At the r2SCAN+rVV10 level, AgBaP [P-6m2, hexagonal] shows an atomic volume of 26 Å^3/atom. Experimentally, AgBaP (P63/mmc) has a volume of 25.76 Å³/atom (diffraction).
According to DFT-r2SCAN, Al3PdY3Si2 [P-62m, hexagonal] has an atomic volume of 19 Å^3/atom.
According to DFT-r2SCAN, ZnNi3Fe2 [P4/mmm, tetragonal] has an atomic volume of 11 Å^3/atom.
At the DFT-r2SCAN level, Ga3ZnBa [I-4m2, tetragonal] shows an atomic volume of 22 Å^3/atom.